Ti6C2N (P42/mnm, No. 136) by PET-OMAD-S (machine-learned potential) → energy of formation -0.99 eV per atom
IrCo2Ni (P4/mmm, No. 123) by PET-OMat-S (machine-learned potential) → energy of formation 0.03 eV per atom
K2AlGaSe4 (C2) by HSE06 hybrid DFT → energy of formation -1.17 eV per atom
CePtIn (P-62m) by TM (remark: doubtful: it includes the strain energy of another functional's geometry) → energy of formation -0.88 eV per atom
Zr6IrBi2 (P-62m) by SCAN (remark: doubtful: it includes the strain energy of another functional's geometry) → energy of formation -0.65 eV per atom
Hf3Zr2MnGaSb2 (Amm2) by DFT (PBEsol) → energy of formation -0.39 eV per atom
Hf3CP (Cmcm) by r2SCAN meta-GGA → energy of formation -1.16 eV per atom
MgY2Cu2 (P4/mbm) by PET-OMAD-S (machine-learned potential) → energy of formation -0.24 eV per atom
HfTiZr4Ga4 (P4/m) by DFT (PBEsol) → energy of formation -0.56 eV per atom
BaRh2In (R-3m, No. 166) by DFT-LDA → energy of formation -0.28 eV per atom
Pd8Al (I4/mmm, No. 139) by DFT-LDA (remark: doubtful: it includes the strain energy of another functional's geometry) → energy of formation -0.29 eV per atom
Hf3S5Te (R3) by rev-vdW-DF2 → energy of formation -1.56 eV per atom
Fe3CoNi (P4mm, No. 99) by SevenNet-0 (machine-learned potential) → energy of formation -0.04 eV per atom
WPd3Cu2 (P4/mmm, No. 123) by GAM (remark: doubtful: it includes the strain energy of another functional's geometry) → energy of formation 0.02 eV per atom
NaCdSbS3 (C2/c, No. 15) by DFT-LDA (remark: doubtful: it includes the strain energy of another functional's geometry) → energy of formation -0.73 eV per atom
ordered In0.875Ga0.125Se0.625S0.375 (P3m1, No. 156) by PET-OMAD-S+D3(BJ) (machine-learned potential) → energy of formation -0.48 eV per atom
La2Pd5Pt3Al6 (Pm, No. 6) by HSE06 hybrid DFT (remark: doubtful: it includes the strain energy of another functional's geometry) → energy of formation -1.09 eV per atom
Sc2Ir6B (Fm-3m) by TM → energy of formation -0.72 eV per atom
Y6Ag4AlGa (I4/mmm) by r2SCAN meta-GGA → energy of formation -0.43 eV per atom
BaSrTiSnO6 (F-43m) by r2SCAN meta-GGA → energy of formation -2.98 eV per atom
Ti2Co3NiAl10 (Amm2, No. 38) by rMS-RPBEl (remark: doubtful: it includes the strain energy of another functional's geometry) → energy of formation -0.51 eV per atom
Sr4Ti2MoRuO12 (I4/mmm, No. 139) by OFR2 (remark: doubtful: it includes the strain energy of another functional's geometry) → energy of formation -2.82 eV per atom
La3Al2Sn2 (Immm) by MACE-MPA-0 (machine-learned potential) → energy of formation -0.67 eV per atom
CaGeO3 wollastonite (P-1, No. 2) by SevenNet-0 (machine-learned potential) → energy of formation -2.38 eV per atom [experiment: formation enthalpy -1280 kJ/mol (298 K, thermochemical tables)]
SnGe4Si (I-4m2, No. 119) by DFT (PBEsol) → energy of formation 0.05 eV per atom
SnHg3S4 (I-42m, No. 121) by DFT-LDA → energy of formation -0.32 eV per atom
In4P3As (R3m) by HSE06 hybrid DFT → energy of formation -0.34 eV per atom
PdBiAs (P213, No. 198) by HSE06 hybrid DFT (remark: doubtful: it includes the strain energy of another functional's geometry) → energy of formation -0.32 eV per atom
MgHgTe2 (P3m1) by rev-vdW-DF2 (remark: doubtful: it includes the strain energy of another functional's geometry) → energy of formation -0.46 eV per atom
W4Os8Ga3Sn (I4/mmm, No. 139) by r2SCAN meta-GGA (remark: doubtful: it includes the strain energy of another functional's geometry) → energy of formation 0.10 eV per atom
Y6Lu2O (Fm-3m, No. 225) by vdW-DF2 (remark: doubtful: it includes the strain energy of another functional's geometry) → energy of formation -0.65 eV per atom
Hf6AuAs2 (P-62m, No. 189) by r2SCAN meta-GGA → energy of formation -0.68 eV per atom